DFT results

Task: estimate the r2SCAN meta-GGA result for Cr2BeS4 (Pnma).
Answer: site magnetic moment (max.) 2.79 Bohr magnetons, μ_0M 0.60 T and energy of the lowest non-ferromagnetic order relative to the ferromagnetic state 11 meV per magnetic atom

Task: estimate the r2SCAN meta-GGA result for A15 SnZr3.
Answer: site magnetic moment (max.) 0.17 Bohr magnetons, μ_0M 0.13 T, absolute DOS spin polarization at E_F 17 % and energy of the lowest non-ferromagnetic order relative to the ferromagnetic state 7 meV per magnetic atom

Task: estimate the r2SCAN meta-GGA result for FeMn6Ge2 (P42/mnm).
Answer: site magnetic moment (max.) 3.50 Bohr magnetons, μ_0M 0.00 T, absolute DOS spin polarization at E_F 0.0 % and energy of the lowest non-ferromagnetic order relative to the ferromagnetic state -78 meV per magnetic atom

Task: estimate the DFT-LDA result for Mn3SiC (I4/mcm).
Answer: site magnetic moment (max.) 0.79 Bohr magnetons, μ_0M 0.23 T and absolute DOS spin polarization at E_F 16 %

Task: estimate the DFT (PBE) result for Fe3Co8Ga (Immm).
Answer: site magnetic moment (max.) 2.70 Bohr magnetons, μ_0M 1.79 T, absolute DOS spin polarization at E_F 69 % and energy of the lowest non-ferromagnetic order relative to the ferromagnetic state 104 meV per magnetic atom

Task: estimate the r²SCAN+rVV10 result for Mn2MgP2 (P4mm).
Answer: site magnetic moment (max.) 3.44 Bohr magnetons, μ_0M 0.00 T, absolute DOS spin polarization at E_F 0.0 % and energy of the lowest non-ferromagnetic order relative to the ferromagnetic state -401.3 meV per magnetic atom

Task: estimate the r2SCAN meta-GGA result for Gd4CO4 (R-3m).
Answer: site magnetic moment (max.) 6.93 Bohr magnetons, μ_0M 0.00 T and energy of the lowest non-ferromagnetic order relative to the ferromagnetic state -3 meV per magnetic atom

Q: What does r²SCAN+rVV10 give for Rb2VCl4 (I4/mmm)?
A: The site magnetic moment (max.) is 2.44 Bohr magnetons, the μ_0M is 0.00 T and the energy of the lowest non-ferromagnetic order relative to the ferromagnetic state is -48 meV per magnetic atom.

Task: estimate the r2SCAN meta-GGA result for Na5Fe6Ge2As4 (Cmm2).
Answer: site magnetic moment (max.) 2.93 Bohr magnetons, μ_0M 0.00 T, absolute DOS spin polarization at E_F 0.0 % and energy of the lowest non-ferromagnetic order relative to the ferromagnetic state -254 meV per magnetic atom

Q: What does r²SCANh give for MoCuK2F6 (P-3m1)?
A: The site magnetic moment (max.) is 1.66 Bohr magnetons, the μ_0M is 0.00 T and the energy of the lowest non-ferromagnetic order relative to the ferromagnetic state is -9 meV per magnetic atom.

Task: estimate the r²SCAN+U result for VPdSiO5 (Cmme).
Answer: site magnetic moment (max.) 0.74 Bohr magnetons, μ_0M 0.00 T and energy of the lowest non-ferromagnetic order relative to the ferromagnetic state -1 meV per magnetic atom

Q: What does r2SCAN meta-GGA give for Fe4Na3As2P2 (I4/mmm)?
A: The site magnetic moment (max.) is 2.75 Bohr magnetons, the μ_0M is 0.00 T, the absolute DOS spin polarization at E_F is 0.0 % and the energy of the lowest non-ferromagnetic order relative to the ferromagnetic state is -205.9 meV per magnetic atom.

Q: What does r2SCAN meta-GGA give for LuFeNi4 (F-43m)?
A: The site magnetic moment (max.) is 3.34 Bohr magnetons, the μ_0M is 0.68 T, the absolute DOS spin polarization at E_F is 76 % and the energy of the lowest non-ferromagnetic order relative to the ferromagnetic state is 164 meV per magnetic atom.

Q: What does r2SCAN meta-GGA give for NbSrO3 (Fd-3m)?
A: The site magnetic moment (max.) is 0.23 Bohr magnetons, the μ_0M is 0.07 T, the absolute DOS spin polarization at E_F is 90 % and the energy of the lowest non-ferromagnetic order relative to the ferromagnetic state is 19 meV per magnetic atom.

Q: What does r²SCAN+rVV10 give for Fe2MnS4 (Fd-3m)?
A: The site magnetic moment (max.) is 3.72 Bohr magnetons, the μ_0M is 0.46 T, the absolute DOS spin polarization at E_F is 35 % and the energy of the lowest non-ferromagnetic order relative to the ferromagnetic state is -198 meV per magnetic atom.

Task: estimate the r²SCAN+rVV10 result for Cs2AgWCl6 (Fm-3m).
Answer: site magnetic moment (max.) 1.80 Bohr magnetons, μ_0M 0.00 T and energy of the lowest non-ferromagnetic order relative to the ferromagnetic state -5.2 meV per magnetic atom

Q: What does r²SCAN+U give for OsCrBiKO6 (R3)?
A: The site magnetic moment (max.) is 2.31 Bohr magnetons, the μ_0M is 0.00 T and the energy of the lowest non-ferromagnetic order relative to the ferromagnetic state is -135 meV per magnetic atom.

Task: estimate the DFT (PBE) result for CeTiS2 (P-3m1).
Answer: site magnetic moment (max.) 0.59 Bohr magnetons, μ_0M 0.00 T, absolute DOS spin polarization at E_F 0.0 % and energy of the lowest non-ferromagnetic order relative to the ferromagnetic state -2 meV per magnetic atom

Task: estimate the r2SCAN meta-GGA result for Be3Ni3Mn4Si2 (P-6m2).
Answer: site magnetic moment (max.) 3.67 Bohr magnetons, μ_0M 0.00 T, absolute DOS spin polarization at E_F 0.0 % and energy of the lowest non-ferromagnetic order relative to the ferromagnetic state -7 meV per magnetic atom

Q: What does DFT (PBE) give for GdS2 (P21/c)?
A: The site magnetic moment (max.) is 6.89 Bohr magnetons, the μ_0M is 0.00 T and the energy of the lowest non-ferromagnetic order relative to the ferromagnetic state is -4 meV per magnetic atom.

Q: What does r2SCAN meta-GGA give for Co5Lu (F-43m)?
A: The site magnetic moment (max.) is 1.96 Bohr magnetons, the μ_0M is 1.19 T, the absolute DOS spin polarization at E_F is 74 % and the energy of the lowest non-ferromagnetic order relative to the ferromagnetic state is 126 meV per magnetic atom.

Q: What does HSE06 hybrid DFT give for ThCr2O4 (I41/a)?
A: The site magnetic moment (max.) is 2.94 Bohr magnetons, the μ_0M is 0.00 T and the energy of the lowest non-ferromagnetic order relative to the ferromagnetic state is -231 meV per magnetic atom.

Task: estimate the r²SCAN+rVV10 result for NiCo3H2 (P-3m1).
Answer: site magnetic moment (max.) 1.78 Bohr magnetons, μ_0M 1.48 T, absolute DOS spin polarization at E_F 63 % and energy of the lowest non-ferromagnetic order relative to the ferromagnetic state 42.9 meV per magnetic atom

Q: What does DFT (PBE) give for MnK4SbCl3 (P4/nmm)?
A: The site magnetic moment (max.) is 3.86 Bohr magnetons, the μ_0M is 0.00 T and the energy of the lowest non-ferromagnetic order relative to the ferromagnetic state is -360 meV per magnetic atom.

Q: What does r2SCAN meta-GGA give for Mn5LaLiGe4 (Cmmm) (remark: the magnetic order is undecided)?
A: The site magnetic moment (max.) is 4.17 Bohr magnetons, the μ_0M is 0.00 T, the absolute DOS spin polarization at E_F is 0.0 % and the energy of the lowest non-ferromagnetic order relative to the ferromagnetic state is -120 meV per magnetic atom.

Task: estimate the r2SCAN meta-GGA result for CuFrF3 (C2/c).
Answer: site magnetic moment (max.) 0.75 Bohr magnetons, μ_0M 0.00 T and energy of the lowest non-ferromagnetic order relative to the ferromagnetic state -19 meV per magnetic atom

Task: estimate the r2SCAN meta-GGA result for CoGeS3 (P42/mcm).
Answer: site magnetic moment (max.) 2.18 Bohr magnetons, μ_0M 0.00 T and energy of the lowest non-ferromagnetic order relative to the ferromagnetic state -143 meV per magnetic atom

Task: estimate the r2SCAN meta-GGA result for Sn6Mn6Mg (P6/mmm).
Answer: site magnetic moment (max.) 3.78 Bohr magnetons, μ_0M 0.00 T, absolute DOS spin polarization at E_F 0.0 % and energy of the lowest non-ferromagnetic order relative to the ferromagnetic state -8 meV per magnetic atom
When it is measured, the ordered moment is 2.32 μB (powder, for Mn, 2 K, neutron diffraction).

Task: estimate the DFT (PBE) result for Ga6Ir7Mn2Li5 (P-4m2).
Answer: site magnetic moment (max.) 2.86 Bohr magnetons, μ_0M 0.00 T, absolute DOS spin polarization at E_F 0.0 % and energy of the lowest non-ferromagnetic order relative to the ferromagnetic state -146 meV per magnetic atom

Q: What does HSE06 hybrid DFT give for 1T-MnLi2O2?
A: The site magnetic moment (max.) is 4.27 Bohr magnetons, the μ_0M is 0.00 T and the energy of the lowest non-ferromagnetic order relative to the ferromagnetic state is -28 meV per magnetic atom.

Task: estimate the r2SCAN meta-GGA result for GdTl3 (Pm-3m).
Answer: site magnetic moment (max.) 7.23 Bohr magnetons, μ_0M 0.00 T, absolute DOS spin polarization at E_F 0.0 % and energy of the lowest non-ferromagnetic order relative to the ferromagnetic state -9 meV per magnetic atom

Q: What does r2SCAN meta-GGA give for Pt7Rh2B (R3m)?
A: The site magnetic moment (max.) is 0.21 Bohr magnetons, the μ_0M is 0.11 T, the absolute DOS spin polarization at E_F is 9 % and the energy of the lowest non-ferromagnetic order relative to the ferromagnetic state is 0.0 meV per magnetic atom.